scandium niobium chromium carbide (Sc2NbCrC3) (Cmcm, No. 63); r²SCAN+rVV10; volume 12.6 Å³ per atom
NaAu3S2 (R-3m); r²SCAN; volume 26.3 Å³ per atom
AgMo6Se8 (R-3); r²SCAN; volume 21.0 Å³ per atom
Sr-Hg compound Sr3Hg2 (P4/mbm, No. 127); r²SCAN; volume 36.4 Å³ per atom
Th-Be-Sn compound ThBeSn (I41md, No. 109); r²SCAN; volume 22.6 Å³ per atom
Y2SBr2 (R-3m, No. 166); r²SCAN+rVV10; volume 26.0 Å³ per atom
barium indium bromide (BaIn2Br4) (Pmmn, No. 59); r²SCAN+rVV10; volume 34.3 Å³ per atom
Na2Ca2NCl3 (R-3m, No. 166); r²SCAN; volume 20.1 Å³ per atom
RbZn2AsTe (P3m1, No. 156); HSE; volume 28.2 Å³ per atom
zinc tin selenide (Zn2SnSe4) (I-4, No. 82); r²SCAN+rVV10; volume 25.1 Å³ per atom
scandium gold germanide (ScAuGe) (P63mc, No. 186); r²SCAN; volume 18.7 Å³ per atom [experimental value: volume 18.34 Å³/atom (diffraction)]
Cs4ZnGe3Cl12 (R3m, No. 160); r²SCAN+rVV10; volume 29.4 Å³ per atom
manganese bromide (MnBr3) (R3, No. 146); r²SCAN+rVV10; volume 27.1 Å³ per atom
KUO2(BO3) (P1, No. 1); r²SCAN+rVV10; volume 15.2 Å³ per atom
RuRhSb2 (Pmc21); r²SCAN+rVV10; volume 18.3 Å³ per atom
bismuth cadmium sulfide (Bi2CdS4) (Fd-3m, No. 227); GGA-PBEsol; volume 26.4 Å³ per atom
Si4OCl4 (P2/m, No. 10); r²SCAN+D4; volume 25.1 Å³ per atom
La3Yb (Pm-3m); r²SCAN; volume 36.4 Å³ per atom
lithium niobium sulfide (Li3NbS4) (Pm-3m, No. 221); r²SCAN; volume 15.6 Å³ per atom
Sr3Cu2Be2As4 (P-3m1); r²SCAN; volume 21.1 Å³ per atom
ZnBN (P-3m1); r²SCAN; volume 11.4 Å³ per atom
Ca(OCN)2 (Immm, No. 71); rev-vdW-DF2; volume 13.3 Å³ per atom
BaAl2Ge2O8 (R-3, No. 148); r²SCAN; volume 12.9 Å³ per atom [experimental value: BaAl2Ge2O8 (C2/c): volume 15.11 Å³/atom (diffraction)]
magnesium tungsten phosphide (MgWP2) (P63/mmc, No. 194); r²SCAN; volume 16.2 Å³ per atom